rokühnite (H4FeO2Cl2)
functional: AM05
average volume per atom: 12.1 Å³ per atom
expt.: volume = 12.06 Å³/atom (diffraction)

GaAl2P3 in I-4m2
functional: GGA-PBE
average volume per atom: 20.9 Å³ per atom

KLi2AuO2 in Imm2
functional: vdW-DF-C09
remark: doubtful: it relaxed to a cell whose proportions differ from the given one's by over 8%
average volume per atom: 14.6 Å³ per atom

Co3NiFe8 in Pm-3m
functional: GGA-PBEsol
average volume per atom: 13.0 Å³ per atom

CdCrF4 in I4/mcm
functional: PET-OMat-S (machine-learned potential)
average volume per atom: 13.4 Å³ per atom

TiTaC2 in Pmmn
functional: PET-MAD-S 1.6 (machine-learned potential)
average volume per atom: 10.7 Å³ per atom

rock-salt indium antimonide
functional: PBEsol+D3(BJ)
average volume per atom: 26.2 Å³ per atom
expt.: InSb (F-43m): volume = 33.85 Å³/atom (diffraction)

Cd2SSe in R-3m
functional: MACE-MPA-0 (machine-learned potential)
average volume per atom: 22.3 Å³ per atom

In2Ga8As5Sb5 in Cm, -1% biaxial strain in the (001) plane
functional: PET-OMat-S (machine-learned potential)
average volume per atom: 27.7 Å³ per atom

HfSi3C2Ge2 in P3m1, at 8 GPa
functional: GGA-PBE
average volume per atom: 14.2 Å³ per atom

Hf4Zr2C3N3 in Cm, +1.2% biaxial strain in the (010) plane
functional: GGA-PBE
average volume per atom: 12.6 Å³ per atom

zirconium germanate in R-3m
functional: GGA-PBEsol
average volume per atom: 25.6 Å³ per atom
expt.: ZrGeO4 (I41/a): volume = 10.41 Å³/atom (diffraction)

FePtNi4 in P3m1, +0.5% biaxial strain in the (0001) plane
functional: PET-OMat-S (machine-learned potential)
average volume per atom: 12.1 Å³ per atom

BaAu4Sb2 in R-3m
functional: MACE-MPA-0 (machine-learned potential)
average volume per atom: 25.7 Å³ per atom

SiGe in P-3m1
functional: DFT-LDA
average volume per atom: 20.6 Å³ per atom

Fe8CuNi3 in P-3m1
functional: r2SCAN meta-GGA
average volume per atom: 11.7 Å³ per atom

LiCrS2 in P-3m1
functional: GGA-PBEsol
remark: not the ground state
average volume per atom: 15.2 Å³ per atom
expt.: volume = 15.57 Å³/atom (diffraction)

TlO4Cl in F-43m, +1.5% biaxial strain in the (001) plane
functional: DFT-LDA
average volume per atom: 16.4 Å³ per atom
expt.: unstrained TlO4Cl (F-43m): volume = 18.36 Å³/atom (diffraction)

L21 Co2MnGa
functional: GGA-PBEsol
average volume per atom: 11.2 Å³ per atom

In2CuSn in C2/m, at 0.5 GPa
functional: GGA-PBEsol
average volume per atom: 21.7 Å³ per atom

InGa2SbAs2 in P3m1
functional: r2SCAN meta-GGA
average volume per atom: 26.7 Å³ per atom

WMoS2Se2 in Pm
functional: PBE+D3(BJ)
average volume per atom: 18.6 Å³ per atom

Ga2TeS in Ima2
functional: GGA-PBE
average volume per atom: 26.4 Å³ per atom

La2Zr2O7 in Fd-3m, +4.5% uniaxial strain along [001]
functional: PET-MAD-S 1.6 (machine-learned potential)
average volume per atom: 14.6 Å³ per atom
expt.: unstrained La2Zr2O7 (Fd-3m): volume = 14.26 Å³/atom (diffraction)

Al4AsSb3 in P-43m
functional: r2SCAN meta-GGA
average volume per atom: 27.7 Å³ per atom

HfTaNb2N4 in P2/m
functional: PET-OMat-S (machine-learned potential)
average volume per atom: 11.2 Å³ per atom

BaSrHf2O6 in P4/mmm, P4/mmm order with 67% unlike pairs
functional: PET-MAD-S 1.6 (machine-learned potential)
average volume per atom: 14.2 Å³ per atom

TiTa2NbC4 in R3m
functional: GGA-PBEsol
average volume per atom: 10.7 Å³ per atom

CoAl4 in I4/m
functional: PET-OMat-S (machine-learned potential)
average volume per atom: 14.2 Å³ per atom

Ga8N7As in F-43m
functional: GGA-PBE
average volume per atom: 13.1 Å³ per atom

rhombohedral germanium selenide in R3m
functional: GGA-PBEsol
average volume per atom: 22.6 Å³ per atom
expt.: GeSe (Pnma): volume = 22.91 Å³/atom (diffraction)

W2Mo2S7Se in Pm, -2.4% biaxial strain in the (001) plane
functional: GFN1-xTB (tight binding)
remark: doubtful: it relaxed to a cell whose proportions differ from the given one's by over 8%
average volume per atom: 16.8 Å³ per atom